Formula; Space group; Case; Theory; Calculated smallest direct gap [eV]; observed
PbCdI4; P2/m; -; LDA (VWN); 2.379; -
tetragonal Cd1 Mg2 O4 Zn1; #99; (110) facet, 8.9 Å film; HSE06@PBE; 3.112; -
trigonal S1 Se2 Zn3; #156; (11-20) facet, 6.0 Å film; HSE06@PBE; 3.052; -
R8 Si; #148; (10-10) facet, 8.9 Å film, hydrogen-capped; DFT (LDA); 1.111; bulk Si (Fd-3m): smallest direct gap = 3.4 eV (300 K)
rhombohedral Bi2 Te3; #166; -; hybrid DFT (HSE06); 0.555; smallest direct gap = 0.18 eV
zinc-blende BP; F-43m; (110) surface, 7.9 Å film; LDA (VWN); 0.989; BP (F-43m): smallest direct gap = 4.25 eV (film, photo- and electroreflectance)
InGaAlSb3; Imm2; (100) surface, 4.4 Å film; PBE+D3; 0.922; -
rhombohedral Al3 As4 B1; #160; (11-20) facet, 3.8 Å film; hybrid DFT (HSE06); 2.406; -